First-principles data

A neutral Te-on-Se antisite defect in a sheet of Sb2SeTe2 (simulation box of 35 atoms) was studied in GGA-PBEsol (remark: doubtful), where its electron affinity equals 4.6 eV. Within GGA-PBEsol, Hg at the In position (site 3 of 3) in In3GaAs4 (space group R3m) (1-in-12 replacement) (remark: doubtful: a missing or small moment may come from starting with too little spin, or none) is found to have a net spin moment of the cell of 0.000 μB and a largest spin moment on one atom of 0.000 μB. Within GGA-PBE, a (100) slab of HfZr2N3 (space group P2_1/m) (film thickness 16.8 Å) is found to have a mean distance to the nearest neighbour of 2.212 Å, a distance between the film's outermost nuclei of 15.54 Å and a shortest distance between two atoms of 2.039 Å. When AuSb2 (Pa-3) is measured, the volume is 24.60 Å³/atom (diffraction). Within MACE-MPA-0 (machine-learned potential), AuSb2 (space group Pa-3) is found to have a volume of 26 Å³/atom. Na3BSe2S (space group Cc) was studied in PET-OMat-S (machine-learned potential), where its transverse speed of sound in a polycrystal equals 1.872 km/s and its elastic Debye temperature equals 215.2 K. RbO3Br (space group R3m) was studied in r2SCAN+D4, where its volume equals 18 Å³/atom. Within GGA-PBE, a (010) slab of NbTiO4 (space group Cmmm) (film thickness 6.8 Å) is found to have a work function of 4.2 eV. Within GGA-PBE, C substituting for N (next to 3 Al and 1 Sc) in YScAl4N6 (space group Cm) (1 in 18) is found to have a substitution energy of 4.3 eV. Within PET-OMat-S (machine-learned potential), a neutral Au vacancy (next to 9 Au and 3 Sn) in Au5Sn (space group R32) (24-atom cell, Au-rich) is found to have a formation energy of 0.2 eV. When TiO2 (P42/mnm) is measured, the electronic permittivity is 6.34 (average over crystal directions). When TiO2 (anatase, I41/amd) is measured, the refractive index is 2.54 (at 550 nm, mean over crystal directions). When TiO2 (phase not stated) is measured, the size of the birefringence is 0.287 (single crystal). Within GGA-PBE, TiO2 (space group P3221) is found to have a mean electronic relative permittivity of 3.657, a long-wavelength refractive index (mean over directions) of 1.912 and a birefringence (extraordinary less ordinary index) of 0.036. A freestanding sheet of PtTe (space group R-3m) (1 ML) was studied in r2SCAN+rVV10, where its cleavage energy equals 0.7 J/m2. Within GGA-PBEsol, a neutral Li-on-Cd antisite defect in Li3Cd (space group Fm-3m) (simulation box of 32 atoms) is found to have a mean outward shift of the defect site's first shell of neighbours of 0.040 Å and a largest shift of a host atom of 0.079 Å. O at the N position (site 3 of 8) in ZrSi2N4 (space group Pm) (with 12.5% oxygen) was studied in GGA-PBEsol (remark: doubtful), where its net spin moment of the cell equals 0.241 μB and its largest spin moment on one atom equals 0.097 μB. Within GGA-PBE, MgZnCd4O6 (space group C2) is found to have an energy of mixing from MgZn5O6 and MgCd5O6 in the C2 structure of 7.887 meV/atom. Within GGA-PBE, Sn at the Bi position (site 2 of 4) in a sheet of Bi4SSe5 (1-in-8 replacement) (remark: doubtful: the moment doesn't fit the electron count, so bands are partly filled on this k-mesh) is found to have a net spin moment of the cell of 0.778 μB and a largest spin moment on one atom of 0.165 μB. A (001) slab of CoWP (space group Pnma) (film thickness 6.7 Å) was studied in r²SCAN, where its surface energy equals 2.6 J/m2. Within GGA-PBEsol, N at the O position (site 2 of 3) in magnesium sulfate (space group Pnma) (with 6.25% nitrogen) is found to have a net spin moment of the cell of 1 μB and a largest spin moment on one atom of 0.502 μB. W3MoSe4Te4 (space group Pm) was studied in r2SCAN+rVV10, where its hole mass (harmonic mean over directions) equals 1.073 m_e. Within GGA-PBEsol, Sr2HfZrO6 (space group I4/m) is found to have a hole mass (harmonic mean over directions) of 2.279 m_e. Within GGA-PBE, a (11-20) slab of CaGeSi (space group R3m) (film thickness 9.8 Å) (remark: doubtful: the gap is so narrow that the bands may be crossed or inverted) is found to have a calculated smallest direct gap of 0.302 eV. A (010) slab of WSiC2 (space group Pmn2_1) (film thickness 19.9 Å) was studied in GGA-PBE (remark: doubtful: it includes the strain energy of another functional's geometry), where its surface energy equals 2.6 J/m2. Sb at the Se position in Ta3NbS7Se (space group P3m1) (1-in-4 replacement) was studied in PBE+D3(BJ), where its lattice constant a equals 3.306 Å, its lattice constant c equals 23.57 Å, its mean distance from the doped site to its 3 nearest neighbours equals 2.957 Å and its change in volume per atom equals -0.457 %. ZnSnO3 (space group C2/m) was studied in rigid-ion Morse (force field), where its lowest optical phonon at the zone centre (negative if imaginary) equals 84.68 cm⁻¹. Within GGA-PBEsol, a (001) slab of tetragonal stannous fluoride (film thickness 8.2 Å) is found to have a surface energy of 0.1 J/m2. MnFeCo (space group I4mm) was studied in MEAM (force field), where its bulk modulus equals 179 GPa. Within GGA-PBE, Hf3Zr3N4O6 (space group Cm) is found to have a formation energy of -2.6 eV/atom. A neutral Se-on-Ge antisite (site 3 of 4) in Ge4SSe3 (space group Pm) (32-atom cell) was studied in rVV10, where its mean outward shift of the defect site's first shell of neighbours equals 0.302 Å and its largest shift of a host atom equals 0.548 Å. Within GGA-PBEsol, Cs3KAg4Ti2Te8 (space group Amm2) (remark: doubtful) is found to have a hole mass (harmonic mean over directions) of 0.425 m_e. Pt at the Ni position in CsCl-type NiMn (with 25% platinum) was studied in r²SCAN, where its density of states within about 0.4 eV of the Fermi level equals 0.406 states/eV per atom, its spin polarisation near the Fermi level equals -30.91 %, its net spin moment of the cell equals 18.92 μB and its largest spin moment on one atom equals 3.911 μB. Within LDA, Sb at the S position in a sheet of Nb2CS2 (with 7.14% antimony) (remark: doubtful) is found to have a work function of 5.9 eV. Within GGA-PBE, a neutral Pt interstitial in PtCuAl3 (space group P-3m1) (simulation box of 30 atoms) is found to have a largest shift of a host atom of 2.851 Å. ScInSiGeO7 (space group P1) was studied in GGA-PBE, where its mean distance from Ge to its 4 nearest neighbours equals 1.765 Å.